SrMo8C9 in R3m (far pair) was studied in DFT (r2SCAN), where its a equals 8.981 Å, its c equals 17.06 Å and its d_min(Sr–Sr) equals 5.185 Å.
A W_Al center in delafossite copper aluminum oxide in R-3m, no. 166 (1/13 substitution) was studied in DFT (r2SCAN), where its a equals 2.879 Å, its c equals 16.94 Å, its doped-site bond distance d_avg, averaged over the 6 nearest neighbours equals 2.084 Å and its change in average atomic volume equals 2.397 %.
An In_Lu center in zircon-type lutetium orthovanadate in I4_1/amd, no. 141 (1/6 substitution) was studied in DFT (r2SCAN), where its a equals 6.985 Å, its c equals 6.227 Å, its doped-site bond distance d_avg, averaged over the 8 nearest neighbours equals 2.323 Å and its change in average atomic volume equals -0.704 %.
NiCu3Al6 in P3m1, no. 156 was studied in DFT (r2SCAN), where its a equals 4.089 Å and its c equals 9.831 Å.
A Cu_Ge center in spinel nickel germanate (1/8 substitution) was studied in DFT (r2SCAN) (remark: doubtful), where its a equals 8.211 Å, its doped-site bond distance d_avg, averaged over the 4 nearest neighbours equals 1.901 Å and its change in average atomic volume equals -0.398 %.
Within DFT (r2SCAN), a Cu_Ag center (next to 9 Ag and 5 Sc) in Sc2Ag3 in I4/mmm, no. 139 (1/15 substitution) is found to have an a of 3.487 Å, a c of 15.57 Å, a doped-site bond distance d_avg, averaged over the 14 nearest neighbours of 3.048 Å and a change in average atomic volume of -1.129 %.
A Br_Te center (site 2 of 4) in Cd4ZnSTe4 in Cm, no. 8 (1/12 substitution) was studied in DFT (r2SCAN), where its a equals 7.863 Å, its lattice parameter b equals 4.481 Å, its c equals 18.49 Å, its doped-site bond distance d_avg, averaged over the 4 nearest neighbours equals 3.013 Å and its change in average atomic volume equals 1.445 %.
Cd3S2Se in Fdd2 was studied in hybrid DFT (HSE06), where its a equals 8.445 Å, its lattice parameter b equals 25.34 Å, its c equals 11.94 Å, its calculated density equals 4.997 g/cc, its mean nearest-neighbor separation equals 2.566 Å and its minimum nearest-neighbour distance equals 2.546 Å.
NiTeO2 in P1, no. 1 was studied in DFT (PBEsol), where its a equals 4.846 Å, its lattice parameter b equals 7.048 Å and its c equals 7.125 Å.
Within DFT (r2SCAN), Zr substituting for Nb in L12 NbRu3 in Pm-3m (25% Zr) is found to have an a of 3.890 Å, a doped-site bond distance d_avg, averaged over the 12 nearest neighbours of 2.809 Å and a change in average atomic volume of 1.470 %.
Within DFT (r2SCAN), a Mo_Nb center (site 1 of 4) in Ta2Nb4As3P3 in Cm, no. 8 (1/12 substitution) is found to have an a of 12.05 Å, a lattice parameter b of 3.409 Å, a c of 10.10 Å, a doped-site bond distance d_avg, averaged over the 6 nearest neighbours of 2.550 Å and a change in average atomic volume of -0.539 %.
wurtz-stannite MgCu2SiSe4 was studied in DFT (r2SCAN), where its a equals 7.956 Å, its lattice parameter b equals 6.782 Å and its c equals 6.514 Å. In experiments on MgCu2SiSe4 (Pmn21), a = 7.953, b = 6.797, c = 6.507 Å (293 K, diffraction, on the paper's own axes).
Within DFT (r2SCAN), a Se_As center (site 1 of 2) in Ga4PAs2Sb in Pm, no. 6 (1/8 substitution) is found to have an a of 7.062 Å, a lattice parameter b of 4.078 Å, a c of 7.028 Å, a doped-site bond distance d_avg, averaged over the 4 nearest neighbours of 2.587 Å and a change in average atomic volume of 1.357 %.
WPd4 in R-3m, no. 166 was studied in DFT (r2SCAN), where its a equals 2.771 Å and its c equals 33.94 Å.
Within DFT (r2SCAN), a Zr_Hf center in Hf6NO in P-31c, no. 163 (2.78% Zr substitution) is found to have an a of 5.565 Å, a c of 10.30 Å, a doped-site bond distance d_avg, averaged over the 2 nearest neighbours of 2.264 Å and a change in average atomic volume of 0.129 %.
Within DFT (r2SCAN), a S_Te center in Sb3Te2Se2 in C2/m, no. 12 (25% S substitution) is found to have an a of 14.32 Å, a lattice parameter b of 4.112 Å, a c of 7.434 Å, a doped-site bond distance d_avg, averaged over the 4 nearest neighbours of 2.872 Å and a change in average atomic volume of -1.472 %.